DFT results

Task: estimate the HSE06 result for Li2ReI6 (No. 162) (remark: not the ground state).
Answer: largest spin moment on one atom 2.289 μB

Task: estimate the HSE06+D3(BJ) result for Bi on the Nb site (BiNb) (site 2 of 2) in SnNb2MoS8 (No. 156) (site fraction 1/6).
Answer: largest spin moment on one atom 0.649 μB

Task: estimate the LDA+U result for CrGe2F6 (No. 2).
Answer: largest spin moment on one atom 3.122 μB

Q: What does r2SCAN give for a neutral vacancy on the Na sublattice (VNa) (next to 2 Cl and 4 H) in Na5HCl4 (No. 139) (cell size N_atoms = 30) (remark: doubtful)?
A: The largest spin moment on one atom is 0.854 μB.

Q: What does r²SCAN+D3(BJ)-ATM give for Re on the Ta site (ReTa) in beta-Li3TaO4 (site fraction 1/4) (remark: doubtful: differences from other cells or methods may come from unequal k-meshes, smearings or other settings)?
A: The largest spin moment on one atom is 1.000 μB.

Task: estimate the HSE12s result for NaCrF6 (No. 225).
Answer: largest spin moment on one atom 1.050 μB

Task: estimate the PBEsol+SOC result for wolframite-type NiMoO4 (No. 13) (remark: not the ground state).
Answer: largest spin moment on one atom 1.489 μB and largest orbital moment on one atom, in size 0.147 μB
As measured, NiMoO4 (C2/m) has an ordered moment of 1.45 μB (for Ni, 1.5 K, neutron powder diffraction).

Task: estimate the HISS result for BaV2F6 (P-31m) (remark: not the ground state).
Answer: largest spin moment on one atom 2.472 μB

Q: What does r2SCAN give for langasite-type Ba3Fe3Si2TaO14 (remark: not the ground state)?
A: The largest spin moment on one atom is 3.875 μB.

Q: What does optB88-vdW give for Au substituting for Se (site 1 of 2) in epsilon-InSe (P-6m2) (1 in 16)?
A: The largest spin moment on one atom is 0.098 μB.

Q: What does r2SCAN give for Rb2MnHgCl6 (10-10) (No. 148) (8.4 Å slab) (remark: not the ground state)?
A: The largest spin moment on one atom is 4.459 μB.

Task: estimate the PBEsol result for Ba6Ni5O15 (No. 155).
Answer: largest spin moment on one atom 1.482 μB

Task: estimate the MS-PBEl result for rhombohedral BiFeO3 (No. 161).
Answer: largest spin moment on one atom 3.920 μB
As measured, it has an ordered moment of 3.9 μB (for Fe, give or take 0.2, including the spin that spreads onto neighbouring oxygen, at 5 K, by inelastic neutron scattering, on a single crystal).

Task: estimate the HSE06 result for Cs2AuMnBr6 (No. 139).
Answer: largest spin moment on one atom 4.122 μB

Task: estimate the mBJ result for V3GaO8 (No. 8).
Answer: largest spin moment on one atom 0.900 μB

Task: estimate the r²SCAN+rVV10 result for BaFe2P2O8 (No. 148).
Answer: largest spin moment on one atom 3.586 μB
In the lab, BaFe2P2O8 (R-3) shows an ordered moment of 5 μB (for Fe, powder neutron diffraction).

Q: What does PBEsol give for Ca4In8O15N (No. 1)?
A: The largest spin moment on one atom is 0.588 μB.

Task: estimate the r2SCAN result for double perovskite Ca2CrSbO6.
Answer: largest spin moment on one atom 2.560 μB
As measured, it has an ordered moment of 2.564 μB (for Cr, 2 K, neutron powder diffraction).

Q: What does LDA give for K substituting for Ra in Ra2ZrSnO6 (Fm-3m) (1 in 8)?
A: The largest spin moment on one atom is 0.037 μB.

Task: estimate the WC result for Mg15BiTe16 (No. 217).
Answer: largest spin moment on one atom 0.499 μB

Task: estimate the MS-PBEl result for monoclinic GdNbO4.
Answer: largest spin moment on one atom 6.815 μB

Task: estimate the r2SCAN result for Sb on the Te site (SbTe) in Ca2TeCl2 (No. 164) (site fraction 1/6).
Answer: largest spin moment on one atom 0.433 μB

Q: What does HSE06 give for the (101) surface of Sc3RhCo2 (P4/mmm) (8.9 Å film)?
A: The largest spin moment on one atom is 1.632 μB.

Task: estimate the optB86b-vdW result for Re substituting for Cu in MgCu2SiS4 (Pmn21) (1 in 8) (remark: doubtful: differences from other cells or methods may come from unequal k-meshes, smearings or other settings).
Answer: largest spin moment on one atom 1.111 μB